{"formula": "Ag6MnNi2O6", "sg": "C2/c", "xc": "PBE+U", "formation energy [eV/atom]": -0.61}
{"formula": "HfMoN", "sg": "P3m1", "case": "lattice parameters set to HfMoC values", "xc": "DFT-PBEsol", "density of states within about 0.2 eV of the Fermi energy [states/eV per atom]": 0.346, "⟨v_F⟩ [10⁵ m/s]": 5.560, "Drude ħω_p (rms average over x, y and z) [eV]": 4.602, "Drude ħω_p (ab-plane component) [eV]": 4.445, "Drude plasma energy ħω_p along the c axis [eV]": 4.900, "direction-averaged ρλ [10⁻¹⁶ Ω m²]": 14.03}
{"formula": "NiCo2Al6", "sg": "P4/mmm", "case": "under 4 GPa", "xc": "PET-OMat-S (machine-learned potential)", "volume per atom [A^3/atom]": 14.5}
{"formula": "Mg3Sn2O7", "sg": "Cmc2_1", "xc": "DFT-PBEsol", "volume per atom [A^3/atom]": 11.1}
{"formula": "BiSbS3", "case": "sheet, +1.6% biaxial strain in its plane", "xc": "DFT (LDA)", "remark": "doubtful", "valence band maximum below the vacuum level [eV]": 6.11}
{"formula": "MnN", "sg": "Fm-3m", "xc": "DFT-PBEsol", "formation energy [eV/atom]": -0.39}
{"formula": "Sr2RuTiO6", "sg": "P4/mmm", "case": "+0.8% biaxial strain in the (001) plane", "xc": "DFT-PBE", "density of states within about 0.2 eV of the Fermi energy [states/eV per atom]": 0.363, "spin polarization ratio near the Fermi energy [%]": 19.91, "E(ε) − E(0) [meV atom⁻¹]": 1.573, "⟨σ_∥⟩ (tension positive) [GPa]": 2.766}
{"formula": "HfZrSnSe6", "sg": "P3m1", "xc": "DFT-PBE", "volume per atom [A^3/atom]": 25.5}
{"formula": "HfCoNiSi2", "sg": "I-4m2", "xc": "DFT-PBEsol", "volume per atom [A^3/atom]": 13.1}
{"formula": "Ca2HfRuO6", "sg": "P4/mmm", "case": "lattice parameters set to Sr2HfRuO6 values", "xc": "DFT-PBEsol", "computed E_gap [eV]": 0.00}
{"formula": "TaNb2CN2", "sg": "P-6m2", "xc": "MACE-MPA-0 (machine-learned potential)", "formation energy [eV/atom]": -0.73}
{"formula": "TaWC2", "sg": "P3m1", "xc": "DFT-r2SCAN", "formation energy [eV/atom]": 0.22}
{"formula": "Nb5P6", "sg": "P6_3/mcm", "case": "-0.75% (0001) biaxial strain", "xc": "DFT-PBEsol", "volume per atom [A^3/atom]": 16.3}
{"formula": "In2GaPAs2", "sg": "P3m1", "case": "uniaxial strain ε = +2% along [0001]", "xc": "DFT-PBEsol", "E(ε) − E(0) [meV atom⁻¹]": 3.295, "uniaxial stress σ (positive in tension) [GPa]": 2.116}
{"formula": "CaCu5", "sg": "P6/mmm", "xc": "DFT-PBEsol", "density of states within about 0.2 eV of the Fermi energy [states/eV per atom]": 0.422, "melting point [K]": 1260, "observed": "melting point 1223 K"}
{"formula": "ZrSSe", "sg": "P3m1", "xc": "rev-vdW-DF2", "formation energy [eV/atom]": -1.60}
{"formula": "Sb2S3", "sg": "R-3m", "case": "+1.2% (0001) biaxial strain", "xc": "PBE+D3(BJ)", "remark": "without LO-TO splitting", "maximum zone-center phonon frequency (no LO-TO splitting) [cm⁻¹]": 281}
{"formula": "PbZn4S5", "sg": "I4/mmm", "xc": "PET-OMat-S (machine-learned potential)", "volume per atom [A^3/atom]": 19.2}
{"formula": "SnO", "case": "2D sheet", "xc": "PBE+D3(BJ)", "lowest q = 0 optical phonon frequency ν_opt (minus sign if imaginary) [cm⁻¹]": 94.85}
{"formula": "Hf4SSe7", "sg": "Cm", "case": "+2.4% biaxial strain in the (100) plane", "xc": "MACE-MPA-0+D3(BJ) (machine-learned potential)", "volume per atom [A^3/atom]": 24.5}
{"formula": "Li2TaNbO6", "sg": "C2", "case": "uniaxial strain ε = -0.5% along [001]", "xc": "HSE06@PBE", "computed E_gap [eV]": 5.71}
{"formula": "SrMnO3", "sg": "P63/mmc", "xc": "PET-OMat-S (machine-learned potential)", "remark": "without LO-TO splitting", "maximum zone-center phonon frequency (no LO-TO splitting) [cm⁻¹]": 668, "observed": "SrMnO3 (Pm-3m): highest zone-centre phonon 508 cm⁻¹ (polycrystal, 95.8% dense, 80 K, Raman)"}
{"formula": "Ti2CN", "sg": "P3m1", "case": "uniaxial strain ε = +2.4% along [0001]", "xc": "SCAN", "density of states within about 0.4 eV of the Fermi energy [states/eV per atom]": 0.306}
{"formula": "Mo3WS8", "sg": "Imm2", "xc": "r2SCAN+rVV10", "m_h* (harmonic average over directions) [m0]": 0.706}